First-principles data

crystal, symmetry, system, method, remark, result, measured
ordered Hf0.5Ti0.5N, P4/mmm, -, DFT (r2SCAN), doubtful: it includes the strain energy of another functional's geometry, mixing energy relative to HfN and TiN in the Fm-3m structure 15.10 meV atom⁻¹, -
alpha-Ta2C(10-10), -, 13.4 Å thick film, SevenNet-0 (machine-learned potential), -, surface energy 3.13 J/m2, -
ordered W0.75Mo0.25S0.25Te1.75, Pm, "2D form, 1-layer", PBE+rVV10L, doubtful: it includes the strain energy of another functional's geometry, E_form -0.11 eV/atom, -
ScBi2AlO6, R3, "point defect V_{O}[0] (next to 1 Al), supercell size: 30 atoms", DFT-PBE, doubtful, theoretical maximum gap around the Fermi energy 1.100 eV, -
InGaNSb, P3m1, "(11-20) surface, 5.8 Å film", DFT-PBEsol, -, vacuum work function 4.66 eV, -
YN(001), Fm-3m, 12.1 Å thick film, DFT-PBEsol, doubtful: the gap is so narrow that the bands may be crossed or inverted, theoretical minimum direct band gap 0.059 eV, "bulk YN (Fm-3m): smallest direct gap = 1.45 eV (powder, optical absorption edge)"
ordered Sn0.25Si0.25Ge0.5(10-10), P6_3mc, "film thickness: 14.3 Å, termination: H", DFT-PBE, -, EA 3.98 eV, -
TlAlF4, I4/mcm, "point defect V_{Tl}[0], 24-site supercell, all Δμ = 0 relative to the elemental phases", DFT-PBEsol, -, formation energy E_f 2.85 eV, -
Ni2Pd2Pt2Si3, Amm2, -, SevenNet-l3i5 (machine-learned potential), doubtful: it relaxed to a cell whose proportions differ from the given one's by over 8%, G_H 38.20 GPa; E_Hill 107.2 GPa; ω_max(Γ) of the simulation cell 401.1 1/cm; mixing energy relative to Pd4Pt2Si3 and Ni4Pt2Si3 in the Amm2 structure 47.62 meV atom⁻¹; isotropic Poisson ratio (VRH) 0.404; longitudinal wave velocity of the polycrystalline aggregate 4.706 km s⁻¹, -
ZnSnCTe, R3m, "neutral Te-on-Zn antisite, 28-atom cell, from the pure elements", DFT-PBEsol, -, formation energy E_f 2.73 eV, -
L10 NiFe(101), P4/mmm, 8.1 Å thick film, RPBE, -, vacuum work function 4.60 eV, -
TaSnSe4, P2/m, "2D form, layer count 4", PBE+D3(BJ), -, density of states at the Fermi level 0.459 states/eV per atom, -
α-quartz GeO2, P3_121, -, PBE+D3(BJ), -, theoretical E_gap 3.42 eV, "band gap = 6.6 eV (hexagonal, quartz type)"
In3P2As, P3m1, -, DFT-PBE, -, mean atomic volume 27.3 Å^3/atom, -
Fe2CoNi, Pmmm, -, MACE-MPA-0 (machine-learned potential), -, mean atomic volume 11.5 Å^3/atom, -
Ti3VO8, P1, -, DFT (r2SCAN), -, largest atomic spin magnetic moment 0.732 μB, -
fluorite-type TiH2(111), -, 7.7 Å thick film, DFT (r2SCAN), -, vacuum work function 4.10 eV, -
BiSb5Se3Te6, Cm, "point defect V_{Te}[0] (site 5 of 6), supercell size: 45 atoms", hybrid DFT (HSE06), -, theoretical maximum gap around the Fermi energy 0.523 eV; theoretical HOMO-LUMO energy gap ΔE_HL 0.523 eV, -
matlockite-type SrFBr, P4/nmm, "(100) surface, 6.3 Å film", DFT-PBEsol, -, theoretical minimum direct band gap 3.892 eV, -
Na2BaMgP2O8, P-3, -, hybrid DFT (HSE06), -, theoretical E_gap 6.82 eV, -
ScInSi2O7, C2, -, DFT-PBE, -, average electron effective mass 0.53 mₑ, -
wurtzite CdSe, P63mc, -, PET-OMat-S (machine-learned potential), -, mean atomic volume 29.9 Å^3/atom, volume = 28.05 Å³/atom (diffraction)
CuAl2O2S2, Imma, "Cl substituting for S, 1 in 8", DFT-PBEsol, -, density of electronic states g(E) within roughly 0.4 eV on either side of the Fermi level 0.259 states/eV per atom, -
ordered W0.5Mo0.5Ge0.5Si1.5, Amm2, -, DFT-PBEsol, -, mean atomic volume 13.7 Å^3/atom, -